Compound  Symmetry  System  Functional  Remark  Result  expt.
CaZnOS  P63mc  -  rev-vdW-DF2  -  lattice constant a 3.748 Å; lattice constant c 11.357 Å  a = 3.757 Å (hexagonal)
C15 ScCo2  -  -  PBE0  -  spin moment of Sc 0.51 μB; spin moment of Co 2.01 μB  -
monoclinic bismuth manganese trioxide  #15  -  rVV10  -  volume 13 Å³/atom  -
scheelite strontium tungsten oxide  -  -  HSE06+D3  -  lattice constant a 5.391 Å; lattice constant c 11.802 Å  a = 5.4 Å (tetragonal)
Tl3TaS4  I-43m  -  r2SCAN+rVV10  -  lattice constant a 7.652 Å  a = 7.67 Å (diffraction)
MoF5  C2/m  -  MS2  -  energy of formation -2.4 eV/atom  formation enthalpy = -1387.4 kJ/mol (monoclinic, 298 K)
wolframite-type indium orthotantalate  -  -  r2SCAN+rVV10  -  volume 12 Å³/atom  volume = 11.98 Å³/atom (diffraction)
ScCu2  #139  -  r2SCAN  -  cohesive energy 4.18 eV per atom  -
rocksalt sodium bromide  #225  -  PBE+D3  -  lattice constant a 5.897 Å  a = 5.94 Å (NaCl structure, x-ray diffraction)
Hg7InS6Cl5  #2  -  HSEsol  -  computed least direct gap 2.56 eV  -
Li2EuGeS4  I-42m  -  PBEsol  -  volume 20 Å³/atom  -
Tl2Hg3Se4  #15  -  r2SCAN  -  lattice constant a 12.275 Å; lattice constant b 6.965 Å; lattice constant c 13.667 Å; cell angle β 115.53 degrees  -
tellurobismuthite (dibismuth tritelluride)  -  r2SCAN+rVV10 optimized structure  HSE06  on the structure from r²SCAN+rVV10, of the electrons alone, at long wavelengths  refractive index 4.78; birefringence 1.00  refractive index = 9 (at 15000 nm)
caesium bismuth bromide (Cs3Bi2Br9)  #164  -  r2SCAN+rVV10, corrected for spin-orbit coupling  -  energy of formation -1.4 eV/atom  -
PrNi5  #191  -  rev-vdW-DF2  -  longitudinal speed of sound 5.23 km/s; transverse speed of sound 2.75 km/s; Debye temperature 379 K  Debye temperature = 230 K (hexagonal)
bismuthinite (bismuth sulphide)  #62  -  rVV10  -  bulk modulus 37 GPa  bulk modulus = 36.6 GPa
C15 HoIr2  -  -  HSE06, corrected for spin-orbit coupling  -  energy of formation -0.9 eV/atom  -
monoclinic copper germanium sulphide  -  -  PBEsol  -  bulk modulus 86 GPa  -
orthorhombic beryllium silicon nitride  -  -  r2SCAN0  -  volume 8 Å³/atom  volume = 8.36 Å³/atom (diffraction)
chalcopyrite copper indium disulfide  -  -  revPBE  -  volume 22 Å³/atom  volume = 21.20 Å³/atom (diffraction)
EuBiW2O9  #62  -  HSE06, corrected for spin-orbit coupling  -  energy of formation -2.2 eV/atom  -
hexagonal tungsten monocarbide  -  -  BLYP  -  isotropic shear modulus 253 GPa; isotropic Young's modulus 611 GPa; isotropic Poisson's ratio 0.209; elastic constant C11 636 GPa; elastic constant C12 208 GPa; elastic constant C13 152 GPa  shear modulus = 304 GPa (polycrystal, ultrasonic velocities to 14 GPa), Young's modulus = 708.04 GPa (hexagonal, 293 K), Poisson's ratio = 0.22 (hexagonal), C11 = 720 GPa (single crystal, ultrasonic pulse-echo), C12 = 254 GPa (single crystal), C13 = 267 GPa (single crystal)
Nowotny–Juza lithium zinc nitride  -  -  r2SCAN  -  lattice constant a 4.863 Å  a = 4.877 Å (C1_b, ordered)
manganese metatitanate-I  -  at the r2SCAN+U geometry  HISS  -  computed least direct gap 4.41 eV  -
Th3Si2  P4/mbm  -  vdW-DF3-opt2  -  lattice constant a 7.816 Å; lattice constant c 4.133 Å  a = 7.835, c = 4.154 Å (diffraction)
brannerite-type magnesium metavanadate  -  -  HSEsol  it relaxed far from the starting structure  computed band gap 4.3 eV  -
L12 Zr3Al  -  -  OFR2  -  elastic constant C33 156 GPa; elastic constant C44 81.2 GPa; elastic constant C66 81.2 GPa  -
orthorhombic CuFe2S3  -  -  optB88-vdW  -  lattice constant a 6.231 Å; lattice constant b 10.942 Å; lattice constant c 6.337 Å  a = 6.231, b = 11.117, c = 6.467 Å (single crystal, 293 K, single-crystal X-ray diffraction, on the paper's own axes)
B2 caesium chloride  -  -  r2SCAN  -  TO phonon at Γ 94.6 cm⁻¹  zone-centre TO phonon = 99 cm⁻¹ (infrared reflectivity oscillator fit)
orthoferrite YFO  -  at the r2SCAN+U geometry  HSE06  on the structure from r²SCAN+U  electronic permittivity 4.96  -
NaCl-type lithium hydride  -  -  LDA  -  highest phonon at Γ with LO-TO splitting 1099 cm⁻¹; LO phonon at Γ 1099 cm⁻¹  zone-centre LO phonon = 140 meV
AgAuTe4  P2/c  -  revPBE+D3  the same as without the splitting, since it is a metal in revPBE+D3  highest phonon at Γ with LO-TO splitting 172 cm⁻¹  -